Computed values

With DFT (PBEsol), we obtain for Y substituting for Mg in antifluorite Mg2Ge (Fm-3m) (1 in 32) a calculated maximum gap around the Fermi energy of 0.269 eV and a calculated E<sub>gap</sub> (HOMO-LUMO) of 0.000 eV. In experiments on undoped Mg2Ge (CaF2 type, Fm-3m), the band gap is 0.57 eV (indirect, optical).
Calculations on P substituting for N (next to 1 As) in Mg2AsN3 (Cmc21) (1 in 24) with PBEsol0 (remark: doubtful: the cell isn't fully relaxed) yield a calculated maximum gap around the Fermi energy of 4.265 eV and a calculated E<sub>gap</sub> (HOMO-LUMO) of 4.265 eV.
Calculations on BaSrSe2O6 (R-3) with HSE06 hybrid DFT yield a calculated maximum gap around the Fermi energy of 5.722 eV and a calculated E<sub>gap</sub> (HOMO-LUMO) of 5.722 eV.
Calculations on Al substituting for In (site 4 of 6) in In2PSb (Pm) (1 in 12) with PBE0 yield a calculated maximum gap around the Fermi energy of 1.044 eV and a calculated E<sub>gap</sub> (HOMO-LUMO) of 1.044 eV.
With DD-RSH-CAM, we obtain for a neutral S-on-Mo antisite (next to 3 S and 3 Se) in WMo2S3Se3 (P3m1) (36-atom cell) (remark: doubtful) a calculated maximum gap around the Fermi energy of 0.658 eV, a calculated E<sub>gap</sub> (HOMO-LUMO) of 0.658 eV and a total spin moment per cell of 2 Bohr magnetons.
Calculations on substitutional Co on the Ni site (site 1 of 2) in CsNiF<sub>3</sub> (cesium nickel fluoride) (R3m) (site fraction 1/6) with r²SCAN+rVV10 yield a calculated maximum gap around the Fermi energy of 1.687 eV and a calculated E<sub>gap</sub> (HOMO-LUMO) of 1.687 eV.
Calculations on As substituting for Se (site 2 of 3) in Mg2CdSe3 (Cc) (1 in 18) with WC yield a calculated maximum gap around the Fermi energy of 1.278 eV and a calculated E<sub>gap</sub> (HOMO-LUMO) of 0.131 eV.
Calculations on CaSnO<sub>3</sub> (calcium stannate) (P2<sub>1</sub>/c) with DD-r²SCANH yield a calculated maximum gap around the Fermi energy of 5.439 eV and a calculated E<sub>gap</sub> (HOMO-LUMO) of 5.439 eV. When CaSnO3 (Pnma) is measured, the optical gap is 4.44 eV (at an unstated temperature).